First-principles data

| Compound | Symmetry | Case | Functional | Remark | Result | experimental value |
|---|---|---|---|---|---|---|
| CaAgSe2 | P4/mmm | - | SevenNet-l3i5 (machine-learned potential) | - | G_Hill 19.46 GPa; E_VRH 52.61 GPa; elastic constant C11 88.75 GPa; elastic constant C12 61.17 GPa; elastic constant C13 29.49 GPa; elastic constant C33 114.8 GPa | - |
| Co2NbGe2 | P4/mbm | - | SevenNet-l3i5 (machine-learned potential) | - | volume per atom 13.3 Å³/atom | - |
| triclinic C4H20B4I2N2O6 | No. 2 | at a pressure of 3 GPa | HISS+SOC | - | calculated smallest valence-to-conduction band gap at the same k-point 4.576 eV | - |
| tetragonal CrNTi | No. 129 | - | r2SCAN meta-GGA | - | compression modulus 276 GPa | - |
| tetragonal Cl5Cs2Tl | No. 107 | +0.75% axial strain in the [110] direction | PET-OMat-S (machine-learned potential) | - | volume per atom 39.7 Å³/atom | unstrained Cl5Cs2Tl (Pnma): volume = 32.49 Å³/atom (diffraction) |
| TaCo2 | Fd-3m | on the lattice of PuCo2 | optPBE-vdW | - | magnetization M 0.21 Bohr magnetons per atom | - |
| tetragonal BiNiPt6 | No. 123 | - | PET-OMat-S (machine-learned potential) | without LO-TO splitting | highest-frequency Γ mode without LO–TO splitting 186 cm^-1 | - |
| Cu4CdSnS6 | P2/m | - | HSE06 hybrid DFT | - | calculated energy band gap 0.00 eV | - |